Crystal; Symmetry; Case; Functional; Atomic volume [Å³/atom]; experimental value
Pb3CdSSe3; R3m; +1% (0001) biaxial strain; PET-OMAD-S (machine-learned potential); 26.3; -
YPtBi; F-43m; -; DFT-PBEsol; 24.5; -
K2Au3; Immm; +1.2% biaxial strain in the (001) plane; DFT-r2SCAN; 27.5; unstrained K2Au3 (Immm): volume 27.04 Å³/atom (diffraction)
CsCl-type AgBr; Pm-3m; -; vdW-DF-C09; 21.1; AgBr (Fm-3m): volume 24.07 Å³/atom (diffraction)
In4NAs3; Pmm2; +1% (010) biaxial strain; CHGNet 0.3.0 (machine-learned potential); 25.7; -
SnSi6C3; Cm; at 6 GPa; GFN1-xTB (tight binding); 13.7; -
shandite (Ni3Pb2S2); -; +1.5% (0001) biaxial strain; DFT-PBEsol; 17.5; unstrained Ni3Pb2S2 (R-3m): volume 17.51 Å³/atom (diffraction)
Y2Sc2AlInN6; P2/m; -; DFT-PBEsol; 12.1; -
intermetallic MgAg2Al; Fm-3m; -; DFT-r2SCAN; 16.8; -
TiMo2NbS8 (titanium molybdenum niobium sulfide); P3m1; uniaxial [1-100] strain of -3%; optB88-vdW; 18.6; -
B20 CoSi; P213; -; rev-vdW-DF2; 10.8; -
wurtzite BN; -; +2% (0001) biaxial strain; PBE+D3(BJ); 6.1; unstrained BN (F-43m): volume 5.91 Å³/atom (diffraction)